Task: estimate the r²SCAN result for MgCoBeH5 (space group P4/nmm, No. 129) (no spin).
Answer: cell volume per atom 6.7 Å³ per atom

Task: estimate the HSE result for RbInTe2 (space group I4/mcm, No. 140).
Answer: theoretical Eg (direct) 2.17 eV

Q: What does r2SCANh give for YAgS2 (space group I41md, No. 109)?
A: The net magnetic moment μ is 0.00 μB/atom.

Q: What does r2SCAN+U give for Ni2GaOF5 (space group Pca21, No. 29)?
A: The cell volume per atom is 10.7 Å³ per atom.

Task: estimate the r²SCAN result for ordered Rb0.5Na0.5ScO2 (space group C2/m, No. 12).
Answer: cell volume per atom 13.6 Å³ per atom

Q: What does DD-r2SCANH with spin-orbit coupling give for NaCaAs (space group F-43m, No. 216)?
A: The theoretical VBM–CBM gap is 2.84 eV.

Task: estimate the r2SCAN+rVV10 result for Sb2S3 (space group Pnn2).
Answer: cell volume per atom 26.0 Å³ per atom
As measured, Sb2S3 (Pnma) has a volume of 24.16 Å³/atom (diffraction).

Q: What does r2SCAN+rVV10 give for K3Sc3Zr2O10 (space group Cm)?
A: The bulk modulus K is 82 GPa.